Calculated properties

DFT (LDA) predicts that IrAl (Pm-3m) (on the lattice of NiAl) (remark: without LO-TO splitting) has a highest phonon wavenumber at q = 0 (without LO–TO splitting) of 400 1/cm.
DFT-PBEsol gives tetragonal ordered Sr0.5Ca0.5F2 (P4/mmm) (remark: without LO-TO splitting) a highest phonon wavenumber at q = 0 (without LO–TO splitting) of 372 1/cm.
Experiment gives CdO (rocksalt, Fm-3m) a highest zone-centre phonon of 262 cm⁻¹ (infrared measurements). DFT-PBE predicts that wurtzite CdO (P63mc) (remark: without LO-TO splitting) has a highest phonon wavenumber at q = 0 (without LO–TO splitting) of 426 1/cm.
As measured, unstrained BeO (bromellite, P63mc) has a highest zone-centre phonon of 1097 cm⁻¹ (Raman). DFT-PBEsol predicts that wurtzite BeO (P63mc) (-1% biaxial strain in the (0001) plane) (remark: without LO-TO splitting) has a highest phonon wavenumber at q = 0 (without LO–TO splitting) of 885 1/cm.